DFT results

Q: What does AM05 give for Zr2AlC (space group #12)?
A: The theoretical electronic band gap is 0.00 eV.

Q: What does HISS give for BiO2 (space group C2/c) (+3% uniaxial strain along [001], other dimensions held)?
A: The theoretical electronic band gap is 3.10 eV.
In experiments on unstrained BiO2 (C2/c), the optical gap is 2.0 eV (at an unstated temperature).

Task: estimate the r²SCAN0 result for half-Heusler YPtSb (-1.5% uniaxial strain along [111]).
Answer: theoretical electronic band gap 1.50 eV
Measurements on unstrained YPtSb (F-43m) find a band gap of 0.16 eV (high-temperature resistivity).

Q: What does HSE06 hybrid DFT give for NbPtTl (space group #216)?
A: The theoretical electronic band gap is 1.12 eV.